Sc<sub>4</sub>AsTe<sub>4</sub> (C2/m, No. 12) by r²SCAN+SOC -> calculated band gap E<sub>g</sub> 0.00 eV
RhPt<sub>8</sub>Al<sub>2</sub> (C2/m, No. 12), (0 0 1) slab, 17.7 Å film by HSE06 -> calculated band gap E<sub>g</sub> 0.00 eV
Sc<sub>3</sub>Ag<sub>2</sub>Ga<sub>4</sub> (C2/m, No. 12), (0 0 1) slab, 21.8 Å film by HSE06 -> calculated band gap E<sub>g</sub> 0.00 eV
Ta<sub>2</sub>Cr<sub>2</sub>O<sub>11</sub> (R-3m, No. 166), sheet, 1 layer by HSE06+D3 -> calculated band gap E<sub>g</sub> 3.26 eV
MgHgZn<sub>2</sub>TeSe<sub>3</sub> (Cm, No. 8) by PBEsol -> calculated band gap E<sub>g</sub> 0.76 eV
W<sub>2</sub>Fe<sub>3</sub>Si (P6<sub>3</sub>/mmc, No. 194) by r²SCAN -> calculated band gap E<sub>g</sub> 0.00 eV
gamma-indium monoselenide, sheet, 3 layers by GW (G0W0@r²SCAN) -> calculated band gap E<sub>g</sub> 1.91 eV; vs measured: InSe (R3m): band gap 1.55 eV (nanostructure, 4 layers, 300 K, Photoluminescence)
MgLaCu<sub>2</sub>, (10-10) film, about 8 Å thick, with Au for the outermost Cu by HSE03 -> calculated band gap E<sub>g</sub> 0.00 eV
ScAu2Al (Fm-3m), (110) surface, 11.5 Å film by HSE06 -> calculated band gap E<sub>g</sub> 0.00 eV; vs measured: bulk ScAu2Al (Fm-3m): band gap 0 eV (a metal, no gap)
Ba<sub>2</sub>CaAg<sub>2</sub>S<sub>4</sub> (C2/m, No. 12) by HSE12 -> calculated band gap E<sub>g</sub> 2.81 eV
lanthanum vanadate (P4/nbm, No. 125) by r²SCAN+rVV10 -> calculated band gap E<sub>g</sub> 2.92 eV; vs measured: LaVO4 (monoclinic monazite, P21/c): band gap 3.5 eV (powder)
Sc<sub>2</sub>Co<sub>2</sub>Zn (Immm, No. 71), (1 0 0) slab, 7.9 Å film by HSE06 -> calculated band gap E<sub>g</sub> 0.00 eV
Mg2NiGa3, (010) film, about 8 Å thick (on the ordered crystal's own axes) by HSE06 -> calculated band gap E<sub>g</sub> 0.00 eV
Au<sub>3</sub>ZnSn<sub>3</sub> (R-3, No. 148) by HSE06 -> calculated band gap E<sub>g</sub> 0.00 eV
CeSn (P6<sub>3</sub>/mmc, No. 194), (10-10) slab, 15.1 Å film by HSE06 -> calculated band gap E<sub>g</sub> 0.00 eV
Ga4SiO8 (C2/m), (001) surface, 15.1 Å film by PBEsol -> calculated band gap E<sub>g</sub> 1.19 eV